First-principles data

B2 AuZn [Pm-3m], +1.5% shear strain between [001] and [110]
functional: MACE-MPA-0 (machine-learned potential)
remark: without LO-TO splitting
highest zone-center phonon frequency: 131 cm⁻¹

Pb6HgZnSe8 [P2/m], -1.2% biaxial strain in the (001) plane
functional: PBE
hole mass (harmonic mean over directions): 0.424 m_e
energy relative to the unstrained cell: 1.247 meV/atom
mean in-plane stress, positive in tension: -0.542 GPa

AgCoO₂ [P6₃mc, No. 186]
functional: MACE-MPA-0 (machine-learned potential)
volume: 11.0 Å³ per atom

Sn₄SSe₆Te [Pm, No. 6]
functional: PBE+D3(BJ)
density of states within about 0.4 eV of the Fermi level: 0.185 states/eV per atom

NbSnS₂Se₂ [P2/m, No. 10], -1.6% (100) biaxial strain
functional: PBE+D3(BJ)
calculated band gap: 0.00 eV

Ta₈C₅ [R3̄m, No. 166]
functional: PBE
formation energy: -0.60 eV per atom

ordered W₀.₅Mo₀.₅N [P3̄m1, No. 164], [11̄00], [0001] shear strain component = +2.25%
functional: PET-OMat-S (machine-learned potential)
energy relative to the unstrained cell: 4.711 meV/atom
shear stress: 6.405 GPa

In₄P₂AsSb [Pm, No. 6], +1.5% [001] uniaxial strain
functional: PET-OMat-S (machine-learned potential)
volume: 29.9 Å³ per atom

Pb3ZrTi2O9 [P4mm], +2% uniaxial strain along [110]
functional: PBE
mean transverse strain: -1.695 %

1T-PtTe₂
functional: PW91
remark: doubtful
mean Fermi velocity: 5.406 10⁵ m/s

CsCl-type AuLi
functional: optB86b-vdW
remark: without LO-TO splitting
highest zone-center phonon frequency: 340 cm⁻¹

Ru4GeSi3 [R3]
functional: r²SCAN
remark: doubtful: it includes the strain energy of another functional's geometry
formation energy: -0.54 eV per atom

ZrTiN2 [R-3m]
functional: LDA
remark: doubtful: it includes the strain energy of another functional's geometry
formation energy: -2.10 eV per atom

WMoSe3Te [P3m1], -4.5% uniaxial strain along [1-100], other dimensions held
functional: PBE+D3(BJ)
energy relative to the unstrained cell: 26.66 meV/atom
uniaxial stress, positive in tension: -9.493 GPa

LaPbAlNbO₆ [F4̄3m, No. 216], +2% (111) biaxial strain, out-of-plane dimension fixed
functional: r²SCAN
mean distance to the nearest neighbour: 2.088 Å
shortest distance from Nb to its first shell of neighbours: 2.034 Å
longest distance from Nb to its first shell of neighbours: 2.058 Å

NbVP₂ [Imm2, No. 44]
functional: SCAN
mean Fermi velocity: 2.618 10⁵ m/s

NiFe₇B₄ [Cmm2, No. 35]
functional: PET-OMat-S (machine-learned potential)
remark: without LO-TO splitting
highest zone-center phonon frequency: 546 cm⁻¹

MnBi2Se4 [C2/m]
functional: HSE06
largest spin moment on one atom: 4.446 μB
experiment: ordered moment = 3.45 μB (single crystal, for Mn, 4.2 K, single-crystal neutron diffraction)

Pb₂ZrNbO₆ [P4/mmm, No. 123]
functional: PBEsol
volume: 13.8 Å³ per atom

ordered CdSe₀.₅Te₀.₅ [Amm2, No. 38]
functional: MS2
density of states within about 0.2 eV of the Fermi level: 0.152 states/eV per atom
mean Fermi velocity: 4.125 10⁵ m/s

BiSb₅Se₃Te₆, 2D sheet, uniaxial ε = +1.5% along the shortest lattice translation
functional: PBEsol
mean electron effective mass: 0.09 electron masses

ZrWSn₂Se₄S₄ [C2/m, No. 12]
functional: r²SCAN
shortest distance from Zr to its first shell of neighbours: 2.586 Å
longest distance from Zr to its first shell of neighbours: 2.705 Å

IrCo₃ [P6̄m2, No. 187]
functional: WC
density of states within about 0.2 eV of the Fermi level: 1.273 states/eV per atom
mean Fermi velocity: 2.605 10⁵ m/s
spin polarisation near the Fermi level: 1.31 %
largest spin moment on one atom: 1.695 μB

rock-salt CaSe
functional: GW (G₀W₀@PBE)
calculated band gap: 3.66 eV
experiment: band gap = 3.85 eV (NaCl type, single crystal, 2 K, indirect, X conduction band to Γ valence band)

Mg₃Pd₃As₄ [P4̄3m, No. 215], [111] axis strained by +1.6%, remaining dimensions unchanged
functional: MACE-MPA-0 (machine-learned potential)
energy relative to the unstrained cell: 0.812 meV/atom
uniaxial stress, positive in tension: 0.746 GPa

AgInOTe [P3m1]
functional: PBE
density: 6.505 g/cm³
mean distance to the nearest neighbour: 2.402 Å
lattice constant a: 3.764 Å
lattice constant c: 7.619 Å
mean distance from the Te site to its 4 nearest neighbours: 2.862 Å

GeS, 2D sheet, biaxial in-plane strain ε = +1.2%
functional: PBE0@PBE
ionization potential: 5.92 eV

Sn₄C₃Ge [Amm2, No. 38]
functional: PET-MAD-S 1.6 (machine-learned potential)
elastic Debye temperature: 330.7 K

beta-Ge3N4 [P63/m], -1.2% biaxial strain in the (0001) plane
functional: PW91
hole mass (harmonic mean over directions): 1.903 m_e

BiGe₂SbTe₅ [P3m1, No. 156]
functional: PET-OMat-S (machine-learned potential)
remark: doubtful: it includes the strain energy of another functional's geometry
formation energy: -0.13 eV per atom

LuFe₂Si₃ [I4/mmm, No. 139]
functional: PBE
largest spin moment on one atom: 0.980 μB

ZrVCo₆ [P6₃/mmc, No. 194]
functional: PBE
lattice constant a: 5.164 Å
lattice constant c: 8.370 Å